Computed values

Formula & Space group & System & expt. & Theory & Remark & Volume per atom [Å^3/atom] \\
\hline
AuBiOTe & P4/nmm & - & - & DFT (PBEsol) & - & 20.5 \\
BaSnO3 & Cmcm & - & BaSnO3 (Pm-3m): volume = 13.87 Å³/atom (diffraction) & HSE06 hybrid DFT & - & 14.6 \\
AlBr2I & #2 & at 6 GPa & - & rVV10 & - & 26.8 \\
LiNbO3-type ZnPbO3 & R3c & - & - & r2SCAN meta-GGA & - & 12.2 \\
Mo & #72 & - & Mo (Im-3m): volume = 15.59 Å³/atom (diffraction) & MACE-MPA-0 (machine-learned potential) & - & 16.2 \\
Mo2W2Te3S3Se2 & #6 & - & - & rVV10 & doubtful: it relaxed to a cell whose proportions differ from the given one's by over 8% & 22.3 \\
CuInSb & #216 & - & - & DFT (PBEsol) & - & 21.6 \\
Ti4NiZn & P4/mmm & - & - & DFT (PBEsol) & - & 14.9 \\
Pt3W & #47 & - & - & HSE06 hybrid DFT & - & 15.1 \\
delafossite CuYO2 & #166 & - & - & PET-MAD-S 1.6+D3(BJ) (machine-learned potential) & - & 15.2 \\
BaIBr & #62 & - & - & DFT (PBEsol) & - & 35.7 \\
AgAuSe2 & C2/m & - & - & r2SCAN meta-GGA & - & 23.2 \\
CsCl2 & #139 & -1% uniaxial strain along [100] & - & MACE-MPA-0 (machine-learned potential) & - & 42.5 \\
Hg2Cd2MgTe5 & #119 & - & - & DFT (PBEsol) & - & 34.1 \\
CoCr2 & #227 & - & - & mBEEF & - & 10.9 \\
NiCo3Si8 & #221 & +1.5% biaxial strain in the (110) plane & - & HISS & - & 12.4 \\
MgLa2O2 & #139 & - & - & r2SCAN meta-GGA & - & 24.5 \\
AgK2As & #63 & - & AgK2As (C2221): volume = 29.86 Å³/atom (diffraction) & r2SCAN meta-GGA & - & 29.7 \\
NbO & #221 & -0.5% uniaxial strain along [111] & unstrained NbO (Pm-3m): volume = 12.44 Å³/atom (diffraction) & HSE06 hybrid DFT & - & 12.3 \\
YTeH & #187 & -1.2% uniaxial strain along [0001] & - & DFT (PBEsol) & - & 18.6 \\
VMoC & #11 & - & - & HSE06 hybrid DFT & - & 11.4 \\
antiperovskite Sr3SnO & Pm-3m & - & - & r²SCAN+rVV10 & - & 27.0 \\
LiCuGa2Se2S2 & C2 & +2.4% biaxial strain in the (010) plane & - & r2SCAN meta-GGA & - & 21.1 \\
Al2Bi2BaO7 & #155 & +0.75% biaxial strain in the (0001) plane & - & AM05 & - & 18.3 \\